Calculated properties

HSE06 gives trigonal BeO2Zn (space group P3m1) a calculated smallest direct gap of 2.715 eV.
rev-vdW-DF2 predicts that trigonal S3SeZr2 (space group P3m1) has a crystal density of 4.225 g cm⁻³, a mean distance to the closest neighbouring atom of 2.587 Å, an a-axis lattice constant of 3.685 Å, a lattice constant c of 23.90 Å and a mean distance between the zirconium site and the 6 closest atoms of 2.599 Å.
AM05 gives trigonal Al2C2TiW3 (space group P-3m1) (ordered, space group P-3m1, 17% unlike pairs) an average DOS within approximately ±0.4 eV of the Fermi level of 0.457 states/eV per atom.
PET-OMAD-S (machine-learned potential) predicts that tetragonal N2Pb2Zn (space group I4/mmm) (5 GPa) has a volume of 16.7 Å^3/atom.
Stillinger-Weber (force field) gives CdZnSe2 (space group R3m) a volume of 25.1 Å^3/atom.
PBEsol predicts that rhombohedral Cl6Cs2LiSc (space group R-3m) (+3.6% isotropic strain within the (10-10) plane) has an E_strain of 7.902 meV atom⁻¹ and a mean in-plane stress (negative in compression) of 1.211 GPa.
PBE gives RuNi (space group P4/mmm) a volume of 12.5 Å^3/atom.
MACE-MPA-0 (machine-learned potential) predicts that a 2D slab of Sb2Se2Te has a formation energy of -0.23 eV atom⁻¹.
PBE predicts that tetragonal Ba2MnSb4Ti (space group I-4m2) (applied [110]–[001] shear of +0.75%) (remark: doubtful) has a calculated electronic band gap of 0.00 eV.
optB88-vdW gives rhombohedral BiO3Ru (space group R-3) a largest single-site spin moment (m_max) of 0.804 μ_B.
LDA gives SnZnS2 (space group Pm) a formation energy of -0.62 eV atom⁻¹.
PBEsol gives ilmenite O3SnZn a calculated electronic band gap of 1.44 eV. Measurements on O3SnZn (R-3) find a band gap of 3.7 eV (powder, optical absorption).
PBE+D3(BJ) predicts that trigonal Mo2S3Se (space group P3m1) (ε_[1-100] = -1.5%, uniaxial) has a volume of 17.7 Å^3/atom.
PBEsol predicts that CoAg2Cu (space group Pmm2) has an a-axis lattice constant of 2.661 Å, a unit cell dimension b of 4.436 Å, a lattice constant c of 4.726 Å, a crystal density of 10.07 g cm⁻³, a mean distance to the closest neighbouring atom of 2.629 Å and a minimum first-shell distance around Co of 2.635 Å.
PET-MAD-S 1.6 (machine-learned potential) predicts that monoclinic BaGa8Sr (space group C2/m) (ε_[100] = -1%, uniaxial) has an E_strain of 0.575 meV atom⁻¹ and a uniaxial stress σ (positive in tension) of -0.866 GPa.
PET-MAD-S 1.6 (machine-learned potential) gives SnCSi (space group Cm) a formation energy of 0.43 eV atom⁻¹.